Calculated properties

When WZrSTe3 in P3m1 is calculated with r2SCAN+rVV10, the ρ_calc is 7.410 g/cm³, the mean NN distance is 2.710 angstrom, the unit-cell edge length a is 3.676 angstrom, the c lattice constant is 13.21 angstrom and the average nearest-neighbor distance at the 3-coordinate W site is 2.449 angstrom. We ran r2SCAN+D3(BJ) on the titanium platinum tin sulfide TiPtSn2S8 in P2/m and found that its average nearest-neighbor distance at the 6-coordinate Pt site is 2.400 angstrom. We ran PET-OMAD-S (machine-learned potential) on In4Al2P3As3 in P3m1 (constrained to the In4Ga2P3As3 lattice) and found that its stiffness matrix element C44 is 25.47 GPa, its Hill-averaged Poisson ratio is 0.298, its polycrystalline P-wave velocity is 4.726 km/s, its polycrystalline shear wave velocity is 2.535 km/s and its Debye temperature derived from elastic moduli is 288.2 K. We ran r2SCAN on SrCuSF in P4/nmm (-1.2% [001] uniaxial strain) and found that its photon energy at which the absorption coefficient reaches 10 μm⁻¹ is 3.210 eV, its optical reflectance for 589 nm light is 18.56 %, its index of refraction at 589 nm is 2.514, its imaginary part of the refractive index at 589 nm is 0.023, its index of refraction at 193 nm is 1.989 and its imaginary part of the refractive index at 193 nm is 0.771. When CrWPt6 in P-6m2 is calculated with r2SCAN-L, the mean atomic volume is 15.4 Å^3/atom. We ran HSE06 on the calcium vanadium iridium germanide CaVIrGe2 in I-4m2 and found that its calculated band-gap energy is 0.00 eV. We ran SOGGA on ScGaGe in Cmcm and found that its mean atomic volume is 17.5 Å^3/atom. We ran PBEsol on Ba2FeTaO6 in P4/mmm (+0.8% biaxial strain in the (001) plane) (remark: not the ground state) and found that its mean atomic volume is 13.2 Å^3/atom. We ran HSE12 on ordered Sn0.25Ge0.125Si0.625 in Ima2 and found that its calculated band-gap energy is 0.88 eV. We ran PET-MAD-S 1.6 (machine-learned potential) on the yttrium indium sulfide Y3InS6 in Cmc21 and found that its formation energy per atom is -2.03 eV/atom. In the lab, unstrained CaMgC2O6 (R-3) shows a volume of 10.69 Å³/atom (diffraction). We ran rev-vdW-DF2 on dolomite CaMgC2O6 in R-3 (-0.8% uniaxial strain along [11-20]) and found that its mean atomic volume is 10.9 Å^3/atom. When Fe3PtPdNi7 in Pmmm (+5.4% shear strain between [010] and [001]) is calculated with LDA, the magnetic moment is 1.14 Bohr magnetons per atom. When the barium lead titanium oxide Ba2PbTiO6 in Fm-3m (under biaxial strain of +3% in the (001) plane) is calculated with PBEsol (remark: without LO-TO splitting), the highest optical phonon frequency at Γ is 700 cm^-1. We ran PBEsol on the palladium selenide Pd3Se4 in Fd-3m (constrained to the Mn3Se4 lattice) and found that its Hill-averaged Poisson ratio is 0.445, its polycrystalline P-wave velocity is 4.245 km/s, its polycrystalline shear wave velocity is 1.333 km/s and its Debye temperature derived from elastic moduli is 166.9 K. When the Ir-Cu compound IrCu11 in P-62m (under biaxial strain of +1.5% in the (11-20) plane) is calculated with r2SCAN, the density of electronic states g(E) within roughly 0.4 eV on either side of the Fermi level is 0.407 states/eV per atom, the strain-induced change in total energy is 3.377 meV/atom and the average in-plane stress (tensile positive) is 3.411 GPa. When YbOCl in R-3m (-1% [11-20] uniaxial strain) is calculated with MS1 (remark: 4f levels left out), the calculated direct gap Eg,dir is 5.573 eV. When Ag3HfRh8 in P3m1 is calculated with PET-MAD-S 1.6 (machine-learned potential), the mean atomic volume is 15.8 Å^3/atom. When the tungsten chromium platinum carbide WCr2PtC in P4/mmm is calculated with HSE06, the formation energy per atom is 0.03 eV/atom. When the hafnium zirconium molybdenum nitride Hf2ZrMo3N6 in P-62m is calculated with PET-OMat-S (machine-learned potential), the mean atomic volume is 11.0 Å^3/atom. When VSTe in I212121 is calculated with r2SCAN, the density of electronic states g(E) within roughly 0.2 eV on either side of the Fermi level is 0.559 states/eV per atom, the DOS spin polarization near EF is 99.98 % and the maximum site-projected spin moment is 1.489 Bohr magnetons. We ran HSE06 on the magnesium gold cobalt carbide MgAu2CoC in P4/mmm and found that its magnetic moment is 0.37 Bohr magnetons per atom. When HfTiAg10 in I4/mmm (-1% uniaxial strain along [001]) is calculated with HSE06, the calculated band-gap energy is 0.00 eV. Measurements on unstrained Mn4N (Pm-3m) find a density of 6.789 g/cm³ (X-ray density). Measurements on unstrained Mn4N (ε, face-centered cubic, Pm-3m) find a = 3.86 Å. When the manganese nitride Mn4N in Pm-3m (+0.8% [111] uniaxial strain) is calculated with PBEsol (remark: doubtful), the unit-cell edge length a is 3.694 angstrom, the ρ_calc is 7.702 g/cm³, the mean NN distance is 1.998 angstrom, the min. Mn–1NN distance is 1.847 angstrom, the d_max from Mn to its first coordination shell is 2.621 angstrom and the average Poisson strain is -0.210 %. We ran PET-OMAD-S+D3(BJ) (machine-learned potential) on Mg4La4N4SO3 in Cm (under biaxial strain of +4.5% in the (001) plane) and found that its strain-induced change in total energy is 18.52 meV/atom and its average in-plane stress (tensile positive) is 3.730 GPa. When the Pt-Al compound Pt3Al in Pm-3m (under biaxial strain of +2% in the (111) plane) is calculated with GW (G0W0 from PBEsol), the calculated band-gap energy is 0.00 eV. When the barium zirconium sulfide BaZrS4 in C2/c is calculated with r2SCAN, the calculated band-gap energy is 2.03 eV. We ran LDA on the Fe-In-Sn-Pb compound Fe6In2SnPb3 in Imm2 (P = 9 GPa) (remark: not the ground state) and found that its density of electronic states g(E) within roughly 0.4 eV on either side of the Fermi level is 0.779 states/eV per atom, its DOS spin polarization near EF is -42.03 % and its maximum site-projected spin moment is 1.893 Bohr magnetons. We ran PET-OMAD-S (machine-learned potential) on a sheet of ZnCl2 (-0.75% biaxial strain in its plane) and found that its strain-induced change in total energy is 0.739 meV/atom and its avg. in-plane σ2D (tension > 0) is -0.451 N/m. When the Au-Cu compound Au3Cu2 in R-3m (constrained to the Pd3Cu2 lattice) is calculated with r2SCAN, the stiffness matrix element C33 is 370.7 GPa, the stiffness matrix element C44 is 36.19 GPa, the Hill-averaged Poisson ratio is 0.408, the polycrystalline P-wave velocity is 4.529 km/s, the polycrystalline shear wave velocity is 1.785 km/s and the Debye temperature derived from elastic moduli is 251.7 K. We ran optPBE-vdW on the Mn-Ir-Pt-Sn compound Mn4Ir3PtSn4 in P-43m (FM configuration) and found that its mean atomic volume is 19.8 Å^3/atom. We ran HSE06+D3 on C6H18Si2Se in C2/c and found that its ρ_calc is 1.343 g/cm³, its mean NN distance is 1.193 angstrom, its unit-cell edge length a is 9.104 angstrom, its lattice constant b is 10.87 angstrom, its c lattice constant is 11.54 angstrom and its ∠(a, c) of the conventional cell is 102.5 °. When C20H12F2N4O4 in C2/c (under biaxial strain of +1.5% in the (100) plane) is calculated with TM (remark: doubtful), the hole conductivity effective mass (directional harmonic mean) is 8.979 mₑ.